DFT results

crystal; space group; system; theory; atomic volume [Å3/atom]; experiment
F₁₁I₂Ta₂; C2; -; rev-vdW-DF2; 18.3; -
Sn3S4Se2; P3m1; -; PBE+D3(BJ); 23.4; -
GeSiO4; P21/c; -0.5% uniaxial strain along [100]; rigid-ion Morse (force field); 8.9; -
zinc blende InP; F4̄3m; -; SCAN; 25.4; volume 25.41 Å³/atom (diffraction)
ClIO; R3̄; -; PET-MAD-S 1.6 (machine-learned potential); 26.6; -
InGaBiCl; P63mc; -; vdW-DF-cx; 32.4; -
ZnMn2Te4; Fd-3m; -0.8% biaxial strain in the (110) plane; SevenNet-l3i5 (machine-learned potential); 27.2; -
Fe₉NiSn₂; Cmmm; -; MACE-MPA-0 (machine-learned potential); 13.2; -